Task: estimate the DFT-r2SCAN result for Mg6SnSiNF (F-43m) (-1.6% uniaxial strain along [111]).
Answer: lattice parameter along the a axis 8.664 Å, D_calc 3.327 g/cm³, mean nearest-neighbor separation 2.290 Å, min. Mg–1NN distance 2.083 Å, first-shell Mg bond distance (max.) 2.255 Å and average Poisson strain 0.377 %

Task: estimate the DFT-r2SCAN result for YPd2Ge2 (I4/mmm).
Answer: lattice parameter along the a axis 4.244 Å, cell parameter along the c axis 10.12 Å, D_calc 8.147 g/cm³ and mean nearest-neighbor separation 2.616 Å

Task: estimate the DFT-r2SCAN result for WIr5 (Amm2) (+1.2% biaxial strain parallel to (100)).
Answer: lattice parameter along the a axis 4.364 Å, cell length b 2.791 Å, cell parameter along the c axis 14.52 Å, D_calc 21.50 g/cm³, mean nearest-neighbor separation 2.706 Å and min. W–1NN distance 2.708 Å

Q: What does DFT-r2SCAN give for Ga5As2Sb3 (I-4m2)?
A: The lattice parameter along the a axis is 4.212 Å, the cell parameter along the c axis is 29.67 Å, the D_calc is 5.449 g/cm³ and the mean nearest-neighbor separation is 2.565 Å.

Task: estimate the DFT-PBEsol result for Fe5Co2 (C2/m) (uniaxial strain ε = -1.5% along [010]).
Answer: lattice parameter along the a axis 8.902 Å, cell length b 2.757 Å, cell parameter along the c axis 6.305 Å, D_calc 8.612 g/cm³, mean nearest-neighbor separation 2.415 Å and min. Fe–1NN distance 2.415 Å

Task: estimate the DFT-r2SCAN result for Pt3BiSb2 (Cmcm).
Answer: lattice parameter along the a axis 12.75 Å, cell length b 7.342 Å, cell parameter along the c axis 5.535 Å, D_calc 13.30 g/cm³ and mean nearest-neighbor separation 2.765 Å

Task: estimate the DFT-r2SCAN result for Hf3RuRh2 (P4/mmm).
Answer: lattice parameter along the a axis 3.261 Å, cell parameter along the c axis 9.587 Å, D_calc 13.72 g/cm³, mean nearest-neighbor separation 2.802 Å, min. Ru–1NN distance 2.804 Å and first-shell Ru bond distance (max.) 2.804 Å

Task: estimate the DFT-r2SCAN result for MnBSi (P21/m).
Answer: lattice parameter along the a axis 4.022 Å, cell length b 2.873 Å, cell parameter along the c axis 5.172 Å, D_calc 5.309 g/cm³, mean nearest-neighbor separation 1.991 Å and cell angle beta (conventional cell) 100.8 degrees

Task: estimate the DFT-HSE06 result for Al4SiO8 (C2/m).
Answer: lattice parameter along the a axis 11.78 Å, cell length b 2.850 Å, cell parameter along the c axis 9.023 Å, D_calc 3.555 g/cm³, mean nearest-neighbor separation 1.761 Å and cell angle beta (conventional cell) 125.5 degrees
Experiment gives Al4SiO8 (mullite) a density of 3.08 g/cm³ (white fused mullite, 77.7% Al2O3).

Q: What does DFT-r2SCAN give for NiAu2Sn4 (C2/m)?
A: The lattice parameter along the a axis is 12.76 Å, the cell length b is 4.125 Å, the cell parameter along the c axis is 6.836 Å, the D_calc is 10.07 g/cm³, the mean nearest-neighbor separation is 2.660 Å and the cell angle beta (conventional cell) is 121.8 degrees.

Task: estimate the r2SCAN+rVV10 result for SnPtSe4 (C2/m) (remark: doubtful: two programs disagree under rev-vdW-DF2).
Answer: lattice parameter along the a axis 11.83 Å

Q: What does DFT-PBEsol give for Fe3Co3PdNi5 (Pmm2) (pressure: 16 GPa)?
A: The lattice parameter along the a axis is 3.459 Å, the cell length b is 3.496 Å, the cell parameter along the c axis is 10.33 Å, the D_calc is 9.897 g/cm³, the mean nearest-neighbor separation is 2.415 Å and the min. Co–1NN distance is 2.398 Å.

Task: estimate the DFT-r2SCAN result for gold monoselenide (AuSe) (I4/m).
Answer: lattice parameter along the a axis 8.607 Å, cell parameter along the c axis 5.307 Å, D_calc 9.323 g/cm³ and mean nearest-neighbor separation 2.492 Å

Task: estimate the DFT-HSE06 result for MgAl10O16 (R3m) (uniaxial strain ε = +1.6% along [1-100]).
Answer: lattice parameter along the a axis 5.716 Å, cell parameter along the c axis 27.03 Å, D_calc 3.622 g/cm³, mean nearest-neighbor separation 1.817 Å, min. Al–1NN distance 1.749 Å and first-shell Al bond distance (max.) 2.046 Å

Task: estimate the DFT-HSE06 result for Ba2LaTaO6 (C2/m).
Answer: lattice parameter along the a axis 10.51 Å, cell length b 6.084 Å, cell parameter along the c axis 6.148 Å, D_calc 7.133 g/cm³, mean nearest-neighbor separation 2.176 Å and cell angle beta (conventional cell) 125.1 degrees

Task: estimate the DFT-r2SCAN result for stannite-type Cu2CdSnTe4.
Answer: lattice parameter along the a axis 6.255 Å, cell parameter along the c axis 12.37 Å, D_calc 5.958 g/cm³, mean nearest-neighbor separation 2.645 Å, min. Te–1NN distance 2.585 Å and first-shell Te bond distance (max.) 2.841 Å
As measured, it has a = 6.2 Å and a density of 6.1318 g/cm³ (tetragonal, calculated from lattice parameters, X-ray diffraction).

Task: estimate the DFT-HSE06 result for ZnTl3AsSe4 (P1) (+1% biaxial strain parallel to (001)).
Answer: lattice parameter along the a axis 6.030 Å, cell length b 7.326 Å, cell parameter along the c axis 7.291 Å, D_calc 6.622 g/cm³, mean nearest-neighbor separation 2.566 Å and min. Tl–1NN distance 2.655 Å

Q: What does DFT-HSE06 give for Cd2HfTiO6 (R3)?
A: The lattice parameter along the a axis is 5.375 Å, the cell parameter along the c axis is 14.97 Å, the D_calc is 7.276 g/cm³, the mean nearest-neighbor separation is 2.015 Å, the min. Hf–1NN distance is 2.017 Å and the first-shell Hf bond distance (max.) is 2.140 Å.

Task: estimate the DFT-PBEsol result for CeAs5 (P21/m) (pressure: 3 GPa).
Answer: lattice parameter along the a axis 4.643 Å, cell length b 10.01 Å, cell parameter along the c axis 5.727 Å, D_calc 6.915 g/cm³, mean nearest-neighbor separation 2.532 Å and min. Ce–1NN distance 2.859 Å

Task: estimate the DFT-r2SCAN result for zinc(II) sulfide (ZnS) (P63mc).
Answer: lattice parameter along the a axis 3.810 Å, cell parameter along the c axis 49.77 Å, D_calc 4.137 g/cm³, mean nearest-neighbor separation 2.333 Å, min. S–1NN distance 2.333 Å and first-shell S bond distance (max.) 2.338 Å
In experiments on ZnS (P63mc), a = 3.82, c = 50.08 Å (16-layer polytype, diffraction). In experiments on ZnS (wurtzite, P63mc), the density is 4.1 g/cm³ (300 K).

Q: What does DFT-r2SCAN give for Na2CuSbS4 (Amm2)?
A: The lattice parameter along the a axis is 4.253 Å, the cell length b is 7.782 Å, the cell parameter along the c axis is 12.14 Å, the D_calc is 2.972 g/cm³, the mean nearest-neighbor separation is 2.435 Å and the min. Cu–1NN distance is 2.281 Å.

Q: What does DFT-r2SCAN give for Nb10FeCo (I4/mmm)?
A: The lattice parameter along the a axis is 4.596 Å, the cell parameter along the c axis is 19.20 Å, the D_calc is 8.547 g/cm³ and the mean nearest-neighbor separation is 2.781 Å.

Q: What does r2SCAN+rVV10 give for tin monotelluride (SnTe) (Pnma) (uniaxial strain ε = -0.5% along [010])?
A: The lattice parameter along the a axis is 12.25 Å, the cell length b is 4.404 Å, the cell parameter along the c axis is 4.801 Å, the D_calc is 6.319 g/cm³, the mean nearest-neighbor separation is 2.954 Å and the min. Te–1NN distance is 2.954 Å.
Measurements on unstrained SnTe (Fm-3m) find a density of 6.445 g/cm³ (single crystal, 300 K).

Task: estimate the DFT-HSE06 result for Cu2InAlS2Se2 (P1) (at 1.5 GPa).
Answer: lattice parameter along the a axis 5.551 Å, cell length b 5.554 Å, cell parameter along the c axis 6.755 Å, D_calc 4.794 g/cm³, mean nearest-neighbor separation 2.332 Å and min. Al–1NN distance 2.262 Å

Q: What does DFT-PBEsol give for TiCo8 (I4/mmm) (uniaxial strain ε = -1.6% along [001])?
A: The lattice parameter along the a axis is 7.483 Å, the cell parameter along the c axis is 3.440 Å, the D_calc is 8.955 g/cm³, the mean nearest-neighbor separation is 2.398 Å, the min. Ti–1NN distance is 2.514 Å and the first-shell Ti bond distance (max.) is 2.540 Å.

Task: estimate the DFT-r2SCAN result for NiPtTe10 (C2/m) (-2% biaxial strain in the (001) plane).
Answer: lattice parameter along the a axis 10.20 Å, cell length b 7.977 Å, cell parameter along the c axis 9.793 Å, D_calc 7.373 g/cm³, mean nearest-neighbor separation 2.706 Å and min. Ni–1NN distance 2.613 Å

Task: estimate the DFT-PBEsol result for MnCu3Fe6Al6 (C2) (-1% biaxial strain in the (010) plane).
Answer: lattice parameter along the a axis 4.877 Å, cell length b 16.30 Å, cell parameter along the c axis 4.877 Å, D_calc 6.770 g/cm³, mean nearest-neighbor separation 2.404 Å and min. Cu–1NN distance 2.439 Å

Task: estimate the DFT-PBEsol result for TaAg8 (I4/mmm).
Answer: lattice parameter along the a axis 8.825 Å, cell parameter along the c axis 3.878 Å, D_calc 11.48 g/cm³, mean nearest-neighbor separation 2.829 Å, min. Ag–1NN distance 2.823 Å and first-shell Ag bond distance (max.) 2.969 Å

Task: estimate the r2SCAN+D3(BJ) result for W4S6TeSe (Pm).
Answer: lattice parameter along the a axis 5.584 Å, cell length b 3.228 Å, cell parameter along the c axis 12.90 Å, D_calc 8.182 g/cm³, mean nearest-neighbor separation 2.444 Å and cell angle beta (conventional cell) 98.27 degrees

Q: What does DFT-r2SCAN give for VWAl (P3m1)?
A: The lattice parameter along the a axis is 4.355 Å, the cell parameter along the c axis is 2.683 Å, the D_calc is 9.866 g/cm³ and the mean nearest-neighbor separation is 2.638 Å.

Q: What does DFT-r2SCAN give for SnInO4 (I-4m2) (-3.6% biaxial strain in the (110) plane)?
A: The lattice parameter along the a axis is 4.094 Å, the cell parameter along the c axis is 10.09 Å, the D_calc is 5.861 g/cm³, the mean nearest-neighbor separation is 2.054 Å, the min. In–1NN distance is 2.107 Å and the first-shell In bond distance (max.) is 2.214 Å.

Task: estimate the DFT-HSE06 result for MgCdHg2Se4 (I-42m).
Answer: lattice parameter along the a axis 6.126 Å, cell parameter along the c axis 12.18 Å, D_calc 6.205 g/cm³, mean nearest-neighbor separation 2.614 Å, min. Hg–1NN distance 2.674 Å and first-shell Hg bond distance (max.) 2.674 Å